DFT-HSE06 run on gold germanide Au7Ge (Fm-3m) finished: bulk modulus = 134 GPa
DFT-PBEsol run on LiO (C2/m), at 6 GPa (remark: without LO-TO splitting) finished: highest Γ-point phonon frequency = 910 cm⁻¹; vs expt.: LiO (P63/mmc) at ambient pressure: highest zone-centre phonon 790 cm⁻¹ (powder, Raman)
DFT-HSE06 run on CdAu2Al (P4/mmm) finished: volume per atom = 17.7 Å³ per atom
PBEsol+SOC run on FeCoNiZnN (Pmmm) finished: average DOS within approximately ±0.4 eV of the Fermi level = 0.959 states/eV per atom, largest local magnetic moment (spin contribution) = 2.062 μ_B, largest absolute orbital contribution to an atom's magnetic moment = 0.021 μ_B
BEEF-vdW run on Ni-Pt-Al compound NiPtAl2 (P4/mmm) finished: E_form = -0.77 eV/atom
HSE03 run on Ti2VC2Si (P3m1) finished: average DOS within approximately ±0.4 eV of the Fermi level = 0.270 states/eV per atom
BEEF-vdW run on hafnium monosulfide (HfS) (I41md), biaxially strained by -1% in the (001) plane finished: softest optical mode frequency at q = 0 (negative if unstable) = 122.9 cm⁻¹
DFT-PBEsol run on RbCuAg2TeSe (Cm) finished: electron effective mass = 0.45 m_0
r²SCAN+SOC run on nickel tin germanide Ni4Sn5Ge3 (P-43m), +0.8% strain applied along the [001] axis finished: volume per atom = 18.4 Å³ per atom
PBEsol+D3(BJ) run on InAl2As2Bi (P3m1) finished: bulk modulus = 60 GPa
DFT-HSE06 run on magnesium lanthanum titanium oxide MgLa2TiO6 (R-3) finished: calculated direct gap Eg,dir = 5.093 eV
PET-MAD-S 1.6 (machine-learned potential) run on Mg-Ag-Al compound MgAg2Al2 (C2/m), biaxially strained by +2.4% in the (001) plane (remark: without LO-TO splitting) finished: highest Γ-point phonon frequency = 312 cm⁻¹
r²SCAN+D4 run on Ca-Mg-Cu compound Ca2Mg3Cu (R-3m) finished: average DOS within approximately ±0.2 eV of the Fermi level = 0.643 states/eV per atom
DFT-PBEsol run on Pt-Ni-Cu-Ru compound Pt2Ni2CuRu3 (Fmmm), biaxially strained by +1% in the (001) plane finished: softest optical mode frequency at q = 0 (negative if unstable) = 70.71 cm⁻¹
DFT-r2SCAN run on Cs2OsO2F4 (C2/m), -2.4% uniaxial strain along [001] finished: total (electronic + ionic) dielectric constant = 7.2
r²SCAN0 run on lithium iron bromide LiFeBr4 (I-4) finished: largest local magnetic moment (spin contribution) = 4.100 μ_B
DFT-r2SCAN run on lanthanum copper silicide La2CuSi (Pmmm) finished: average DOS within approximately ±0.2 eV of the Fermi level = 0.668 states/eV per atom, directionally averaged bare plasma frequency = 3.649 eV, direction-averaged ρλ = 19.61 10⁻¹⁶ Ω m²
PET-OMat-S (machine-learned potential) run on InGa2NAs2 (Cm) finished: E_form = -0.14 eV/atom
DFT (LDA) run on potassium thallium lead chloride KTlPb2Cl6 (R3), biaxially strained by +3% in the (10-10) plane finished: volume per atom = 30.5 Å³ per atom
PET-OMat-S (machine-learned potential) run on beryllium zinc oxide Be5ZnO6 (P31m) finished: mixing energy relative to BeO and ZnO in the P63mc structure = 40.04 meV per atom
PET-OMat-S (machine-learned potential) run on ScAgS2 (P-421m) finished: softest optical mode frequency at q = 0 (negative if unstable) = 53.64 cm⁻¹, average lattice thermal conductivity at 300 K = 1.566 W/m-K, κph(300 K) perpendicular to the c axis = 1.459 W/m-K, c-axis component of the lattice thermal conductivity tensor at 300 K = 1.781 W/m-K, Tr(κL)/3 at 300 K with zero isotopic mass variance = 1.570 W/m-K
DFT-r2SCAN run on lithium silver lead bromide LiAgPb2Br6 (R3) finished: E_form = -1.17 eV/atom
DFT-r2SCAN run on CaTlSbBr2Cl4 (C2) finished: d_min(Sb–first shell) = 2.662 angstrom, longest Sb–neighbour distance in the first coordination sphere = 2.822 angstrom
DFT-PBEsol run on Na3VO4 (P-43m) (remark: doubtful) finished: hole effective mass mh* harmonically averaged over directions = 6.430 m_0
DFT-PBEsol run on ZrAuIn2 (P4/mmm) finished: volume per atom = 20.1 Å³ per atom
DFT-HSE06 run on In5NP3As (R3m) (remark: doubtful: it includes the strain energy of another functional's geometry) finished: E_form = -0.12 eV/atom
HISS run on tin selenide Sn3Se4 (Pbam), in the unit cell of Pb3Se4 (remark: doubtful: it relaxed to a cell whose proportions differ from the given one's by over 8%) finished: calculated direct gap Eg,dir = 0.549 eV
DFT-PBEsol run on NaSbTe2 (R3m) finished: volume per atom = 31.4 Å³ per atom
DFT-HSE06 run on iron monoaluminide (FeAl) (Imma), biaxially strained by +1% in the (001) plane (remark: doubtful: it relaxed to a cell whose proportions differ from the given one's by over 8%) finished: magnetic moment per atom = 1.27 μ_B/atom
r²SCAN+rVV10+SOC run on In3P2As (P3m1) finished: E_form = -0.35 eV/atom
DFT-PBEsol run on vacancy-ordered double perovskite cesium hexachloroplatinate, at 1 GPa (remark: without LO-TO splitting) finished: highest Γ-point phonon frequency = 337 cm⁻¹; vs expt.: Cs2PtCl6 (Fm-3m) at ambient pressure: highest zone-centre phonon 335 cm⁻¹ (powder, Raman)
LAK run on ScLiSSe (R3m) finished: E_form = -1.86 eV/atom